First-principles data

V6SnGe in Pm-3, -3% biaxial strain in the (001) plane
functional: PBE
atomic volume: 13.9 Å³ per atom

Bi (bismuth) in P6_3/mmc
functional: PET-OMat-S (machine-learned potential)
atomic volume: 31.0 Å³ per atom
measured: Bi (R-3m): volume 35.38 Å³/atom (diffraction)

NaAlTe2 in I4/mcm
functional: PBEsol
atomic volume: 27.9 Å³ per atom

hexagonal Sb2Te in P-3m1, +1% biaxial strain in the (0001) plane
functional: PBE+D3(BJ)
atomic volume: 31.0 Å³ per atom

LiLaSn2O6 in Fm-3m
functional: PBE
atomic volume: 13.4 Å³ per atom

Zr3Ti2O10 in I4/mmm, at 1.5 GPa
functional: rigid-ion Morse (force field)
atomic volume: 10.6 Å³ per atom

Fe3CoPtNi in P3m1
functional: PET-OMat-S (machine-learned potential)
atomic volume: 12.2 Å³ per atom

GeC (germanium carbide) in Cm, +1.2% [010] uniaxial strain
functional: PBE
atomic volume: 12.9 Å³ per atom

AsO2 in P42/mnm
functional: r²SCAN
atomic volume: 10.9 Å³ per atom
measured: AsO2 (Pnma): volume 13.63 Å³/atom (diffraction)

Th3Al2 in P4/mbm, (001)-plane biaxial strain: +1.5%
functional: PBEsol
atomic volume: 26.8 Å³ per atom

TiCo2PdSi8 in P4/mmm
functional: MACE-MPA-0 (machine-learned potential)
atomic volume: 14.5 Å³ per atom

La2YAl3O9 in P-3m1, -0.8% [11-20] uniaxial strain
functional: r²SCAN
atomic volume: 10.5 Å³ per atom